Computed values

In the lab, unstrained Si (Cmcm) shows a smallest direct gap of 1.39 eV (powder, optical absorption edge). When open-framework Si (Si24) (space group Cmcm) (-2.4% uniaxial strain along [010]) is calculated with vdW-DF-C09, the theoretical smallest direct gap is 0.458 eV.
Measurements on Fe0.5Ni0.5 (alloy, Fm-3m) find a saturation moment per atom of 1.69 μB (experimental value quoted from Swartzendruber et al.). When rhombohedral Ni-Fe compound NiFe (space group #166) is calculated with DFT (r2SCAN), the net magnetic moment is 1.74 μB/atom.